Simulation summary

Crystal, Space group, System, Method, Remark, Result, measured
fluorite-type CoSi2, -, +1.6% biaxial strain in the (001) plane, rev-vdW-DF2, -, "density of states within about 0.2 eV of the Fermi level 0.360 states/eV per atom; mean Fermi velocity 7.132 10⁵ m/s; energy relative to the unstrained cell 4.284 meV/atom; mean in-plane stress, positive in tension 3.333 GPa", -
bismuth telluride Bi2Te3, -, "free-standing 2D crystal, +1% biaxial strain in its plane", HSE06@PBE, -, ionization energy 5.75 eV, -
magnesium cadmium lead oxide MgCdPb2O4, P4mm, -, WC, -, calculated band gap 1.01 eV, -
Al4In4P4Sb3As, R3m, -0.5% biaxial strain in the (0001) plane, DFT (PBE), -, volume 27.1 Å³/atom, -
indium antimonide InSb, -, -, PW91, -, volume 36.5 Å³/atom, volume 33.98 Å³/atom (diffraction)
GaIn3Se3S, P3m1, -, PBE+D3(BJ), -, lowest optical phonon at the zone centre (negative if imaginary) 19.51 cm⁻¹, -
ScMgTe2I, I-4m2, -, DFT (PBEsol), -, volume 33.7 Å³/atom, -
AlSb, F-43m, at 1.5 GPa, GW (G0W0 from PBE), -, calculated smallest direct gap 2.436 eV, AlSb (F-43m) at ambient pressure: smallest direct gap 2.22 eV
KLaRu2O6, Amm2, +1.2% biaxial strain in the (001) plane, DFT (PBEsol), -, lowest optical phonon at the zone centre (negative if imaginary) 106.5 cm⁻¹, -
cadmium zinc sulfide CdZnS2, P3m1, -, DFT (PBE), -, lowest optical phonon at the zone centre (negative if imaginary) 53.13 cm⁻¹; mean electronic relative permittivity 6.034; long-wavelength refractive index (mean over directions) 2.456, -
CoNi3Cu2Sn2, Pm, "+2.4% biaxial strain in the (010) plane, other dimensions held", DFT (PBEsol), -, mean distance to the nearest neighbour 2.582 Å; shortest distance from Sn to its first shell of neighbours 2.642 Å; longest distance from Sn to its first shell of neighbours 2.760 Å, -
lead hafnium ruthenium oxide Pb2HfRuO6, P4/mmm, at 9 GPa, HSE06 hybrid DFT, -, calculated band gap 0.00 eV, -
W3Ta2CN4, P-6m2, -, PET-OMat-S (machine-learned potential), -, shear modulus (Hill average) 146.7 GPa; Young's modulus (Hill average) 384.1 GPa; elastic constant C11 579.6 GPa; elastic constant C12 188.1 GPa; elastic constant C13 222.2 GPa; elastic constant C33 596.0 GPa, -
lead cadmium selenide PbCdSe2, P4/mmm, at 1.5 GPa, BLYP, -, volume 28.1 Å³/atom, -
hafnium platinum sulfide HfPtS4, -, "free-standing 2D crystal, +0.5% biaxial strain in its plane", DFT (PBE), -, calculated band gap 0.86 eV, -
Sn, Fm-3m, -, PET-OMat-S (machine-learned potential), -, shear modulus (Hill average) 7.65 GPa; Young's modulus (Hill average) 21.76 GPa; elastic constant C11 52.05 GPa; elastic constant C12 43.83 GPa; elastic constant C44 11.58 GPa, "Sn (I41/amd): Young's modulus 50 GPa (293 K, annealed); Sn (β (tetragonal), I41/amd): shear modulus 20.6 GPa"
tin lead germanide SnPbGe2, R3m, -0.5% uniaxial strain along [0001], DFT (PBE), -, "density of states within about 0.2 eV of the Fermi level 0.122 states/eV per atom; energy relative to the unstrained cell 0.198 meV/atom; uniaxial stress, positive in tension -0.352 GPa", -
MoAl2 intermetallic, P4/mmm, -0.75% biaxial strain in the (001) plane, DFT (PBE), -, lowest optical phonon at the zone centre (negative if imaginary) 153.5 cm⁻¹, -
tin oxide SnO2, P3221, -, DFT (PBE), -, bulk modulus 17 GPa, "SnO2 (P42/mnm): bulk modulus 203 GPa (polycrystal, 293 K, adiabatic)"
IrPt2NiSi4, Pm, +3% biaxial strain in the (100) plane, PET-OMat-S (machine-learned potential), -, volume 15.0 Å³/atom, -
hafnium zirconium tin oxide Hf2ZrSnO8, R3m, -, r2SCAN meta-GGA, -, volume 10.9 Å³/atom, -
HfTi4N5, Immm, -, DFT (PBEsol), -, formation energy -1.94 eV/atom, -
CuPt-ordered AlGaAs2, -, -1.5% uniaxial strain along [0001], SevenNet-l3i5 (machine-learned potential), -, lowest optical phonon at the zone centre (negative if imaginary) 68.25 cm⁻¹, -
cadmium mercury sulfide CdHgS2, P3m1, -2% uniaxial strain along [0001], DFT (PBEsol), -, mean transverse strain 0.648 %, -
silver hydride AgH, P63mc, -, DFT (PBEsol), -, elastic constant C33 132.3 GPa; elastic constant C44 23.37 GPa; Poisson's ratio (Hill average) 0.384; longitudinal speed of sound in a polycrystal 3.905 km/s; transverse speed of sound in a polycrystal 1.697 km/s; elastic Debye temperature 257.8 K, -
Sn2SSe, R-3m, on the lattice of Pb2SSe, DFT (PBE), -, mean distance to the nearest neighbour 3.032 Å; mean distance from the Sn site to its 6 nearest neighbours 3.052 Å, -
Sn3Si3N8, Pm, "+2.4% biaxial strain in the (010) plane, other dimensions held", r2SCAN meta-GGA, -, calculated smallest direct gap 1.573 eV, -
Sc2InGaO6, R3, +1.2% uniaxial strain along [11-20], DFT (PBEsol), doubtful, hole mass (harmonic mean over directions) 1.454 m_e, -
Na2ZnSe2, Ibam, -, DFT (PBEsol), -, hole mass (harmonic mean over directions) 0.505 m_e, -
TaTiMo2, P2/m, -, PET-MAD-S 1.6 (machine-learned potential), -, bulk modulus 160 GPa, -
Li16Sb2N8O, R-3, at 3 GPa, PET-OMat-S (machine-learned potential), -, volume 9.5 Å³/atom, -
Na2CsS3, Amm2, -, HSE06@PBE, -, calculated band gap 2.29 eV, -